1. Sc<sub>2</sub>NiAs (space group P2<sub>1</sub>/m): r²SCAN largest atomic moment 0.10 μB, magnetisation 0.07 T, size of the spin polarisation at Fermi level 4 %, lead of parallel spins over the best other order 2 meV per magnetic atom
2. HeNiF<sub>3</sub> (space group Fm-3m): r2SCAN+U net moment 0.2 μB per atom
3. Ru2VGa (space group Fm-3m): phonons alone in r2SCAN, at 300 K mean free path of electrons at 300 K in r2SCAN 19.3 nm
4. Cs<sub>3</sub>NiO<sub>2</sub>(CO<sub>3</sub>) (space group P-1), transition: Curie: r2SCAN+U fit to orders Curie-Weiss temperature by the fit to orders 14 K
5. MnAlO<sub>2</sub>(OH)<sub>2</sub> (space group Pm): r²SCAN net moment 0.0 μB per atom
6. Rb<sub>2</sub>KAuSe<sub>2</sub> (space group R3m): r2SCAN+rVV10 volume 36 Å³ per atom
7. OsBe<sub>2</sub> (space group Fd-3m): GGA-PBE volume 10 Å³ per atom
8. beta-TeI (space group C2/m): optB86b-vdW volume 39 Å³ per atom [experiment: volume 37.97 Å³/atom (diffraction)]
9. Tl-1201 (TlBa<sub>2</sub>CuO<sub>5</sub>): r²SCAN density 7.49 g/cm³, energy above competing phases 67 meV/atom, cohesive energy 4.40 eV/atom, states at Fermi level 0.38 per eV per atom
10. Ho<sub>2</sub>NiPt<sub>7</sub> (space group Pm): r²SCAN energy of formation -0.7 eV per atom
11. Sr<sub>2</sub>TiVO<sub>6</sub> (space group I4/mmm): r2SCAN+U volume 12 Å³ per atom
12. ScZrSn<sub>4</sub> (space group I4<sub>1</sub>md): r²SCAN net moment 0.0 μB per atom
13. NiMn<sub>2</sub>OsO<sub>6</sub> (space group P2<sub>1</sub>/c): r2SCAN+U density 7.23 g/cm³, energy above competing phases 76 meV/atom, states at Fermi level 0.17 per eV per atom
14. brannerite-type MnV<sub>2</sub>O<sub>6</sub> (space group C2/m): HSE06 computed band gap 2.0 eV [experiment: band gap 1.31 eV (powder, diffuse reflectance)]
15. ThIr<sub>3</sub>B<sub>2</sub> (space group P6/mmm): GGA-PBEsol net moment 0.0 μB per atom
16. KSr<sub>4</sub>B<sub>3</sub>N<sub>6</sub> (space group Im-3m): HSE06 computed band gap 2.9 eV
17. VOF (space group P41212): r2SCAN+rVV10 density 4.40 g/cm³, energy above competing phases 30 meV/atom, cohesive energy 5.87 eV/atom [experiment: VOF (rutile, P42/mnm): density 4.46 g/cm³ (directly observed density)]
18. calcite-type CrBO<sub>3</sub>: spin-polarised G0W0 from HSE06 margin from the conduction edge up to the lowest empty d level by G0W0 from HSE06 0.00 eV
19. LiMn<sub>2</sub>F<sub>6</sub> (space group Pc): r2SCAN+U shear modulus 29 GPa, Young's modulus 77 GPa
20. Mn<sub>3</sub>Ru<sub>3</sub>Si<sub>2</sub>P (space group P-62m): r²SCAN net moment 1.4 μB per atom
21. Cd2AsCl2 (space group P21/c): r²SCAN density 4.71 g/cm³, energy above competing phases 3 meV/atom, cohesive energy 2.42 eV/atom
22. Sr<sub>2</sub>LaAsO<sub>6</sub> (space group Fm-3m): r2SCANh computed band gap 5.6 eV
23. NaCa<sub>3</sub>TiO<sub>5</sub> (space group C2/m): r²SCAN energy of formation -3.0 eV per atom
24. IrSbTe (space group Pca2<sub>1</sub>): a Pourbaix diagram (r2SCAN+rVV10, with tabulated energies of ions and oxides) largest driving force to decompose in water at pH 13 from −0.7 to 0.7 V 0.76 eV per atom
25. Mn<sub>3</sub>W<sub>2</sub>Br<sub>12</sub> (space group P2/m): r2SCAN+U+rVV10 computed band gap 2.5 eV
26. Li<sub>4</sub>BeO<sub>3</sub> (space group Cccm): r²SCAN net moment 0.0 μB per atom
27. AgNi(HF<sub>2</sub>)F<sub>4</sub> (space group P-1): r2SCAN+U computed least direct gap 1.25 eV
28. Na<sub>3</sub>GeO<sub>3</sub> (space group R-3): a learned potential, on a structure that the potential relaxed and DFT didn't volume by a learned potential, on a structure that it relaxed and DFT didn't 14.49 Å³ per atom, formation energy by a learned potential, on a structure that it relaxed and DFT didn't -1.859 eV per atom, energy above rivals by a learned potential, on a structure that it relaxed and DFT didn't 49 meV per atom
29. FePO<sub>4</sub> (space group Pc): r2SCAN+U volume 16 Å³ per atom [experiment: FePO4 (P3121): volume 13.66 Å³/atom (293 K, diffraction)]
30. gamma-PdCl<sub>2</sub>, start: r²SCAN: GW (G0W0 from r2SCAN) computed band gap 2.0 eV
31. NbReB (space group P-62m): r²SCAN computed band gap 0.0 eV
32. Ba<sub>2</sub>SrWO<sub>6</sub> (space group I4/m): r²SCAN density 6.74 g/cm³, energy above competing phases -38 meV/atom, cohesive energy 6.08 eV/atom